Calculations on Hf2MoNbN4 in I-4m2 with SevenNet-l3i5 (machine-learned potential) yield a modulus of rigidity (Hill average) of 68.77 GPa, an isotropic Young's modulus in the Voigt–Reuss–Hill (VRH) scheme of 190.8 GPa, a C11 of 467.6 GPa, a C12 of 196.4 GPa, a C13 of 164.6 GPa and a C33 of 546.2 GPa.
With PET-OMAD-S (machine-learned potential), we obtain for HfMoC in #156 a modulus of rigidity (Hill average) of 76.57 GPa, an isotropic Young's modulus in the Voigt–Reuss–Hill (VRH) scheme of 204.2 GPa, a C11 of 375.1 GPa, a C12 of 108.2 GPa, a C13 of 124.8 GPa and a C33 of 371.0 GPa.
Calculations on ε-zirconium dihydride with PET-OMAD-S (machine-learned potential) yield a modulus of rigidity (Hill average) of 22.70 GPa, an isotropic Young's modulus in the Voigt–Reuss–Hill (VRH) scheme of 64.29 GPa, a C11 of 183.8 GPa, a C12 of 108.3 GPa, a C13 of 112.1 GPa and a C33 of 135.3 GPa.
Calculations on MoTi2N3 in I4/mmm with PET-OMAD-S (machine-learned potential) yield a modulus of rigidity (Hill average) of 119.5 GPa, an isotropic Young's modulus in the Voigt–Reuss–Hill (VRH) scheme of 312.9 GPa, a C11 of 439.9 GPa, a C12 of 289.4 GPa, a C13 of 115.7 GPa and a C33 of 544.6 GPa.
With MACE-MPA-0 (machine-learned potential), we obtain for TaSiC2 in #115 a modulus of rigidity (Hill average) of 40.25 GPa, an isotropic Young's modulus in the Voigt–Reuss–Hill (VRH) scheme of 111.1 GPa, a C11 of 260.3 GPa, a C12 of 77.02 GPa, a C13 of 115.2 GPa and a C33 of 252.7 GPa.
With PET-OMAD-S (machine-learned potential), we obtain for CuRh in #123 a modulus of rigidity (Hill average) of 71.57 GPa, an isotropic Young's modulus in the Voigt–Reuss–Hill (VRH) scheme of 193.6 GPa, a Γ-point frequency of the computational cell's topmost phonon branch of 260.3 cm-1, an alloy formation energy referenced to the Fm-3m phases of rhodium and copper of 141.7 meV/atom, a ν (Hill average) of 0.352 and a longitudinal sound velocity v_l (polycrystalline) of 5.340 km s⁻¹.
Calculations on HfSiC2 in #156 (+1.6% biaxial strain in the (0001) plane) with PBEsol yield a modulus of rigidity (Hill average) of 62.76 GPa, an isotropic Young's modulus in the Voigt–Reuss–Hill (VRH) scheme of 166.4 GPa, a C11 of 266.6 GPa, a C12 of 101.7 GPa and a C13 of 124.7 GPa.
When LiTaO3 (R3c) is measured, the shear modulus is 92.02 GPa (trigonal, 298 K, Hill average of single-crystal elastic constants), the Young's modulus is 200 GPa (approximate value), the C11 is 233 GPa (trigonal, single crystal), the C12 is 47 GPa (single crystal, 298 K, constant field), the C13 is 80 GPa (trigonal, single crystal, 293 K, ultrasonic) and the C33 is 275 GPa (trigonal, single crystal, constant electric field). Calculations on LiNbO3-type lithium tantalate with PET-OMAD-S (machine-learned potential) yield a modulus of rigidity (Hill average) of 89.24 GPa, an isotropic Young's modulus in the Voigt–Reuss–Hill (VRH) scheme of 217.2 GPa, a C11 of 229.3 GPa, a C12 of 51.94 GPa, a C13 of 82.73 GPa and a C33 of 266.2 GPa.
With PBEsol, we obtain for Y4AsP3 in #221 a modulus of rigidity (Hill average) of 60.61 GPa, an isotropic Young's modulus in the Voigt–Reuss–Hill (VRH) scheme of 148.2 GPa, a Γ-point frequency of the computational cell's topmost phonon branch of 271.5 cm-1, an enthalpy of mixing ΔH_mix from the Fm-3m end members YAs and YP of 7.353 meV/atom, a ν (Hill average) of 0.223 and a longitudinal sound velocity v_l (polycrystalline) of 5.923 km s⁻¹.
Experimentally, KI (Fm-3m) has a shear modulus of 6.21 GPa, a Young's modulus of 14 GPa, a C11 of 27.1 GPa (ultrasonic pulse technique), a C12 of 4.3 GPa (cubic, single crystal, 298 K), a C44 of 3.64 GPa (cubic, single crystal, 300 K) and a Poisson's ratio of 0.29 (isotropic average of measured elastic constants). Calculations on KI (potassium iodide) in #225 with PBEsol yield a modulus of rigidity (Hill average) of 6.08 GPa, an isotropic Young's modulus in the Voigt–Reuss–Hill (VRH) scheme of 15.63 GPa, a C11 of 29.61 GPa, a C12 of 3.45 GPa, a C44 of 3.43 GPa and a ν (Hill average) of 0.286.
Calculations on YAuO2 in #194 (on the lattice of YAgO2) with PET-OMAD-S (machine-learned potential) yield a modulus of rigidity (Hill average) of 55.16 GPa, an isotropic Young's modulus in the Voigt–Reuss–Hill (VRH) scheme of 143.5 GPa, a C11 of 182.5 GPa, a C12 of 57.22 GPa, a C13 of 89.48 GPa and a C33 of 284.1 GPa.
With MACE-MPA-0 (machine-learned potential), we obtain for ZrNbN in P3m1 a modulus of rigidity (Hill average) of 61.67 GPa, an isotropic Young's modulus in the Voigt–Reuss–Hill (VRH) scheme of 165.5 GPa, a C11 of 307.5 GPa, a C12 of 100.6 GPa, a C13 of 118.4 GPa and a C33 of 283.1 GPa.
Calculations on WCu in #129 with PET-OMAD-S (machine-learned potential) yield a modulus of rigidity (Hill average) of 72.50 GPa, an isotropic Young's modulus in the Voigt–Reuss–Hill (VRH) scheme of 195.5 GPa, a C11 of 285.6 GPa, a C12 of 223.0 GPa, a C13 of 143.4 GPa and a C33 of 343.4 GPa.
Calculations on antiperovskite Ca3NBi in #221 with PBEsol yield a modulus of rigidity (Hill average) of 50.80 GPa, an isotropic Young's modulus in the Voigt–Reuss–Hill (VRH) scheme of 118.4 GPa, a C11 of 125.6 GPa, a C12 of 25.60 GPa and a C44 of 51.33 GPa.
When HAlO2 (Pmn21) is measured, the shear modulus is 145.2 GPa (single crystal, Brillouin scattering), the longitudinal speed of sound is 10.04 km/s (single crystal, 295 K, Brillouin scattering) and the transverse speed of sound is 6.41 km/s (single crystal, 295 K, Brillouin scattering). Calculations on delta-HAlO2 in #31 with PBEsol yield a modulus of rigidity (Hill average) of 151.3 GPa, an isotropic Young's modulus in the Voigt–Reuss–Hill (VRH) scheme of 354.6 GPa, a ν (Hill average) of 0.172, a longitudinal sound velocity v_l (polycrystalline) of 10.35 km s⁻¹ and an aggregate shear-wave velocity V_S of 6.520 km s⁻¹.
Calculations on antifluorite sodium telluride (+1.6% uniaxial strain along [110]) with PBEsol yield a modulus of rigidity (Hill average) of 11.56 GPa, an isotropic Young's modulus in the Voigt–Reuss–Hill (VRH) scheme of 29.06 GPa, an E_strain of 0.646 meV/atom, a uniaxial stress (+ tensile, − compressive) of 0.482 GPa and a ν (Hill average) of 0.257.